{"compound": "rhombohedral PbBi6Te10", "space_group": "R-3m, no. 166", "method": "PBE+D3(BJ)", "volume [Å³ per atom]": 33.5, "lab value": "volume = 33.75 Å³/atom (diffraction)"}
{"compound": "CdMgSSe", "space_group": "P3m1", "system": "+0.5% biaxial strain in the (11-20) plane", "method": "MACE-MPA-0 (machine-learned potential)", "energy relative to the unstrained cell [meV/atom]": 0.280, "mean in-plane stress, positive in tension [GPa]": 0.339}
{"compound": "rhombohedral VTiCN", "space_group": "R3m, no. 160", "system": "uniaxial strain ε = -1.2% along [0001]", "method": "WC", "density of states within about 0.2 eV of the Fermi level [states/eV per atom]": 0.432, "mean Fermi velocity [10⁵ m/s]": 4.261}
{"compound": "trigonal ZrAlN2", "space_group": "P-3m1, no. 164", "method": "SevenNet-l3i5 (machine-learned potential)", "shear modulus (Hill average) [GPa]": 65.70, "Young's modulus (Hill average) [GPa]": 179.1, "elastic constant C11 [GPa]": 396.9, "elastic constant C12 [GPa]": 114.1, "elastic constant C13 [GPa]": 84.05, "elastic constant C33 [GPa]": 635.4}
{"compound": "beta-GaSe", "system": "under an applied pressure of 1 GPa", "method": "r2SCAN+D3(BJ)", "hole mass (harmonic mean over directions) [m_e]": 0.261, "lab value": "GaSe (hexagonal, P63/mmc) at ambient pressure: hole mass = 0.2 m_e (along c)"}
{"compound": "rutile-type BeF2", "space_group": "P42/mnm", "method": "GW (G0W0@PBE)", "computed smallest direct gap [eV]": 13.24}
{"compound": "rhombohedral B5P3N2", "space_group": "R3m, no. 160", "method": "GFN1-xTB (tight binding)", "lowest optical phonon at the zone centre (negative if imaginary) [cm⁻¹]": 150.7}
{"compound": "rutile ZnF2", "space_group": "P42/mnm, no. 136", "system": "uniaxial strain ε = +3% along [001]", "method": "DFT-LDA", "mean electron mass [electron masses]": 0.42}
{"compound": "Ti3NbSi8", "space_group": "Amm2", "method": "SCAN", "remark": "doubtful: it includes the strain energy of another functional's geometry", "energy of formation [eV per atom]": -0.49}
{"compound": "rocksalt AlAs", "system": "biaxial ε_∥ = -3%, (001) plane", "method": "PET-OMAD-S (machine-learned potential)", "energy relative to the unstrained cell [meV/atom]": 23.93, "mean in-plane stress, positive in tension [GPa]": -7.649}
{"compound": "ZrGeO4", "space_group": "P-4m2", "system": "at 12 GPa", "method": "GW (G0W0@PBE)", "computed smallest direct gap [eV]": 2.646}
{"compound": "rhombohedral Li2TaNbO6", "space_group": "R3, no. 146", "system": "+1.6% axial strain along [11-20] at fixed cross-section", "method": "DFT (PBEsol)", "energy relative to the unstrained cell [meV/atom]": 1.476, "uniaxial stress, positive in tension [GPa]": 3.363}
{"compound": "monoclinic CoAl4", "space_group": "C2/m, no. 12", "system": "under an applied pressure of 10 GPa", "method": "DFT-LDA", "density of states within about 0.2 eV of the Fermi level [states/eV per atom]": 0.402}
{"compound": "tetragonal SrLaAlO4", "space_group": "I4mm, no. 107", "method": "HSE03", "computed smallest direct gap [eV]": 4.559}
{"compound": "tetragonal PbCaTa2O6", "space_group": "I-42m, no. 121", "method": "DFT (r2SCAN)", "computed band gap [eV]": 0.00}
{"compound": "rhombohedral Pb3Si3N8", "space_group": "R3, no. 146", "method": "DFT (PBEsol)", "volume [Å³ per atom]": 12.8}